Within PBE+D3(BJ), trigonal Se (-1.2% isotropic strain within the (10-10) plane) is found to have an energy relative to the unstrained cell of 1.493 meV/atom and a mean in-plane stress, positive in tension of -0.788 GPa.
Within GFN1-xTB (tight binding), GaAl6NAs6 in Cm is found to have a volume of 20 Å³/atom.
Li2TaPO6 in R3 was studied in TPSS, where its hole mass (harmonic mean over directions) equals 2.259 m_e.
RbLiTa₂O₆ in Fm-3m was studied in PBEsol, where its density equals 7.235 g/cm³, its mean distance to the nearest neighbour equals 2.156 Å, its lattice constant a equals 7.965 Å and its mean distance from the Rb site to its 12 nearest neighbours equals 2.816 Å.
Ga₃PAs₂ in P3m1 was studied in PET-OMAD-S (machine-learned potential), where its bulk modulus equals 68 GPa.
LaCoAl₄ in Pmma (-0.8% [001] uniaxial strain) was studied in PBEsol, where its density of states within about 0.4 eV of the Fermi level equals 0.302 states/eV per atom, its energy relative to the unstrained cell equals 0.522 meV/atom and its uniaxial stress, positive in tension equals -1.190 GPa.
NiTi2S2Se2 in Cm (-1% uniaxial strain along [100]) was studied in PBE, where its density of states within about 0.2 eV of the Fermi level equals 0.382 states/eV per atom.
MgNd in P4/mmm (+1% isotropic strain within the (001) plane) was studied in PET-OMat-S (machine-learned potential), where its energy relative to the unstrained cell equals 0.621 meV/atom and its mean in-plane stress, positive in tension equals 0.344 GPa.
Within HSEsol, SrScCuS3 in Cmcm is found to have a computed smallest direct gap of 2.096 eV.
Within PBEsol, ScLuO3 in P3m1 (+2.4% biaxial strain in the (0001) plane) is found to have an energy relative to the unstrained cell of 12.26 meV/atom and a mean in-plane stress, positive in tension of 7.085 GPa.
Within r2SCAN+D3(BJ), MgCdTe2 in P-4m2 is found to have a volume of 34 Å³/atom.
Within PBEsol+D3(BJ), ordered Si₀.₅Ge₀.₅O₂ in I4₁md (-1% [001] uniaxial strain) is found to have a volume of 9 Å³/atom.
A 2D form of GaS (in-plane uniaxial ε = +3%, ⊥ shortest lattice translation) was studied in PBE, where its lowest optical phonon at the zone centre (negative if imaginary) equals 66.90 cm⁻¹.
CuCoS₂ in P-6m2 was studied in PBE+D3(BJ), where its density equals 4.910 g/cm³, its mean distance to the nearest neighbour equals 2.153 Å, its lattice constant a equals 3.679 Å, its lattice constant c equals 16.15 Å and its mean distance from the Co site to its 3 nearest neighbours equals 2.192 Å.
SrCaTi2O6 in I-42m (-2.4% biaxial strain in the (001) plane) was studied in r2SCAN, where its computed band gap equals 2.7 eV.
Within PBEsol, Hf2ZrTiN4 in Cmmm (at 8 GPa) is found to have a lattice constant a of 6.225 Å, a lattice constant b of 8.806 Å, a lattice constant c of 3.119 Å, a density of 10.72 g/cm³, a mean distance to the nearest neighbour of 2.176 Å and a shortest distance from N to its first shell of neighbours of 2.148 Å.
cubic K₂SnBr₆ in Fm-3m was studied in MACE-MPA-0+D3(BJ) (machine-learned potential), where its volume equals 32 Å³/atom.
Within PBE, ZrO2 in Pca21 (+3% biaxial strain in the (100) plane) is found to have a lattice constant a of 5.219 Å, a lattice constant b of 5.255 Å, a lattice constant c of 5.284 Å, a density of 5.648 g/cm³, a mean distance to the nearest neighbour of 2.110 Å and a shortest distance from O to its first shell of neighbours of 2.082 Å. In experiments on ZrO2 (Pca21), a = 5.26, b = 5.068, c = 5.077 Å (diffraction, on the paper's own axes). In experiments on unstrained ZrO2 (monoclinic, P21/c), the density is 5.65 g/cm³.
Within LDA, TaCrAl₁₀ in P312 is found to have an energy of formation of -0.1 eV/atom.
Within PBE+D3(BJ), WPtS2Se2 in P-3m1 is found to have an energy of formation of -0.3 eV/atom.
Mg₂ZrTiO₆ in P4/mmm was studied in PBEsol, where its mean electron mass equals 0.27 m_e.
In₄Ga₃AlN₈ in P3m1 (-1.5% isotropic strain within the (11-20) plane) was studied in PBEsol, where its volume equals 13 Å³/atom.
Within PBE, InGa₂AlO₆ in Cm (-1% [001] uniaxial strain) (remark: doubtful) is found to have a hole mass (harmonic mean over directions) of 3.024 m_e.
Within AM05, T-phase BiFeO₃ is found to have a largest spin moment on one atom of 3.384 μB. Experimentally, BiFeO3 (perovskite, R3c) has an ordered moment of 3.7 μB (for Fe, neutron diffraction).